DFT results

With DFT (PBEsol), we obtain for Ta3WAl12 (Immm) an average volume per atom of 15.4 Å^3/atom.
As measured, AgAl (R-3m) has a volume of 17.18 Å³/atom (diffraction). Calculations on AgAl intermetallic (Pm-3m, #221) with PET-OMat-S (machine-learned potential) yield an average volume per atom of 16.7 Å^3/atom.
With PET-OMat-S (machine-learned potential), we obtain for GaInAs<sub>2</sub> (gallium indium arsenide) (Pmc2<sub>1</sub>, #26) an average volume per atom of 26.6 Å^3/atom.
In experiments on LuPO4 (I41/amd), the volume is 11.44 Å³/atom (298 K, diffraction). With r2SCAN meta-GGA, we obtain for LuPO<sub>4</sub> (I4<sub>1</sub>/a, #88) an average volume per atom of 10.4 Å^3/atom.
Calculations on Fr<sub>9</sub>BiSb<sub>2</sub> (francium bismuth antimonide) (Immm, #71) with PET-MAD-S 1.6 (machine-learned potential) yield an average volume per atom of 56.8 Å^3/atom.
With r2SCAN meta-GGA, we obtain for Hg2Zn2S3Se (Cm) an average volume per atom of 23.4 Å^3/atom.
With PET-OMat-S (machine-learned potential), we obtain for La<sub>2</sub>NiTiO<sub>6</sub> (lanthanum nickel titanium oxide) (R-3, #148) (remark: not the ground state) an average volume per atom of 12.3 Å^3/atom.
Calculations on Re<sub>6</sub>Fe<sub>6</sub>AlGa<sub>3</sub> intermetallic (Fmm2, #42) with PET-OMat-S (machine-learned potential) yield an average volume per atom of 13.6 Å^3/atom.
Calculations on In<sub>4</sub>Ag<sub>3</sub>AuAs<sub>8</sub> (indium silver gold arsenide) (P-1, #2) with DFT (PBEsol) yield an average volume per atom of 21.7 Å^3/atom.
Calculations on VMo<sub>2</sub>Mn<sub>3</sub> intermetallic (P4/mmm, #123) with r2SCAN meta-GGA (remark: doubtful: the cells may be in different spin or electronic states, so their differences needn't come from the stated change) yield an average volume per atom of 14.0 Å^3/atom.
With DFT (PBEsol), we obtain for BaMgAl<sub>2</sub>Si (barium magnesium aluminum silicide) (Imm2, #44) an average volume per atom of 23.0 Å^3/atom.
Calculations on HfZrMoO6 (P1) with DFT (PBEsol) yield an average volume per atom of 11.0 Å^3/atom.
Calculations on NbVGe₂Sb₂ (P4mm) with PET-OMat-S (machine-learned potential) yield an average volume per atom of 18.5 Å^3/atom.
Experimentally, SrAgBi (P63/mmc) has a volume of 29.10 Å³/atom (diffraction). With DFT (PBEsol), we obtain for SrAgBi intermetallic (Pnma, #62) an average volume per atom of 28.0 Å^3/atom.
With GFN1-xTB (tight binding), we obtain for PbSn<sub>6</sub>GeSi<sub>4</sub> (C222, #21) an average volume per atom of 29.2 Å^3/atom.
Calculations on Mo3Si4Ge2 (C2) with vdW-DF3-opt1 yield an average volume per atom of 14.0 Å^3/atom.
With r2SCAN+D3(BJ), we obtain for Sn<sub>2</sub>S<sub>3</sub>Se (C2/m, #12) an average volume per atom of 23.9 Å^3/atom.
With PET-OMat-S (machine-learned potential), we obtain for BaSr2Mg (P4mm) an average volume per atom of 48.6 Å^3/atom.
Measurements on AlSb (F-43m) find a volume of 28.86 Å³/atom (diffraction). Calculations on cubic AlSb with r2SCAN meta-GGA yield an average volume per atom of 29.5 Å^3/atom.
Calculations on ZrSe<sub>5</sub> (zirconium selenide) (Cmcm, #63) with r2SCAN+D3(BJ) yield an average volume per atom of 26.2 Å^3/atom.
With r2SCAN meta-GGA, we obtain for LaZn<sub>2</sub>GaAl intermetallic (Imm2, #44) an average volume per atom of 19.6 Å^3/atom.
With SevenNet-0 (machine-learned potential), we obtain for Ca<sub>2</sub>Ba<sub>2</sub>P<sub>2</sub>O (I4/mmm, #139) an average volume per atom of 25.9 Å^3/atom.
With r2SCAN meta-GGA, we obtain for SiSn (P6<sub>3</sub>mc, #186) an average volume per atom of 27.2 Å^3/atom.
With r2SCAN meta-GGA, we obtain for Fe<sub>2</sub>SnF<sub>6</sub> (iron tin fluoride) (C2/m, #12) an average volume per atom of 14.0 Å^3/atom.